- alpha-germanium monotelluride in R3m, no. 160, Na(Ge), 1 in 16: DFT-LDA calculated largest spacing between adjacent energy levels near the Fermi level 0.569 eV, calculated HOMO-LUMO gap 0.000 eV; vs experiment: undoped GeTe (R3m): optical gap 0.5 eV
- tetragonal SrTiO3 in I4/mcm: HSE06 hybrid DFT calculated largest spacing between adjacent energy levels near the Fermi level 3.350 eV, calculated HOMO-LUMO gap 3.350 eV; vs experiment: band gap 3.26 eV (perovskite, single crystal, 3 K, optical absorption)
- Zn8S5SeTe2 in P3m1, no. 156, Se(S)^0 (site 2 of 5), 48-atom cell: HSE06 hybrid DFT calculated largest spacing between adjacent energy levels near the Fermi level 1.286 eV, calculated HOMO-LUMO gap 1.286 eV
- Ag2AlAsS4 in P1, no. 1, P(As), 1 in 4: GW (G0W0@r2SCAN) (remark: doubtful: the cells may differ in a second way, such as a distortion that only some of them made, so their differences needn't come from the stated change) calculated largest spacing between adjacent energy levels near the Fermi level 2.119 eV, calculated HOMO-LUMO gap 2.119 eV